DFT results

We ran PW91 on Li2TaNbO6 (R-3) (remark: doubtful: it includes the strain energy of another functional's geometry) and found that its heat of formation is -2.73 eV atom⁻¹. When In2Ga2SeTe3 (Pmm2) is calculated with PBEsol, the D(E) averaged from about 0.2 eV below to about 0.2 eV above EF is 0.399 states/eV per atom. We ran LDA on YB5C (P4mm) (remark: doubtful: it includes the strain energy of another functional's geometry) and found that its heat of formation is -0.19 eV atom⁻¹. We ran rigid-ion Morse (force field) on quartz (silicon(IV) oxide) (P3221) and found that its volume is 12.7 Å³ per atom. Experimentally, SiO2 (P3221) has a volume of 12.55 Å³/atom (diffraction). When Hf2VTaSi4 (Pmmm) is calculated with r2SCAN, the calculated bandgap is 0.00 eV. When ZrPtSe4 (P-3m1) (-2% uniaxial strain parallel to [11-20]) is calculated with PBE+D3(BJ), the D(E) averaged from about 0.2 eV below to about 0.2 eV above EF is 0.176 states/eV per atom, the E_strained − E_unstrained is 3.285 meV/atom and the uniaxial tensile stress (negative in compression) is -2.347 GPa. When Ti3VSi2Ge2 (Pmmm) is calculated with r2SCAN (remark: without LO-TO splitting), the highest optical phonon frequency at Γ is 369 cm-1. We ran r2SCAN on Pb2CdSeTe2 (I4mm) (+3% biaxial strain in (001), no Poisson relaxation) and found that its calculated bandgap is 0.00 eV. When FePt2Ni9 (P4/mmm) (ε = +2% along [001], all other strain components zero) is calculated with PBEsol, the magnetic moment is 0.79 μ_B/atom. When Na2LiGa3S3Se3 (P31c) is calculated with HSEsol (remark: doubtful: it includes the strain energy of another functional's geometry), the E_rel (reference: P31m ordering, 67% unlike pairs) is -1.093 meV/atom. When LaLuAl2O6 (R3) (+0.5% equibiaxial strain in (0001)) is calculated with PBE, the E_strained − E_unstrained is 0.628 meV/atom and the direction-averaged in-plane stress σip (positive for tension) is 2.168 GPa. We ran PET-OMat-S (machine-learned potential) on Ga2In2PAs3 (Cm) and found that its volume is 26.0 Å³ per atom. When Co2P (dicobalt phosphide) (Fm-3m) (+2.25% biaxial strain in (001), no Poisson relaxation) is calculated with PBEsol (remark: doubtful), the D(E) averaged from about 0.2 eV below to about 0.2 eV above EF is 0.565 states/eV per atom. When Pt8GeSi7 (Cm) is calculated with SevenNet-0 (machine-learned potential) (remark: without LO-TO splitting), the highest optical phonon frequency at Γ is 360 cm-1. We ran PBEsol on In3P2Sb (P3m1) (-1% equibiaxial strain in (0001)) and found that its E_strained − E_unstrained is 2.492 meV/atom and its direction-averaged in-plane stress σip (positive for tension) is -1.205 GPa. When Ni2Cu3Al3 (P-6m2) is calculated with PBEsol, the volume is 12.9 Å³ per atom.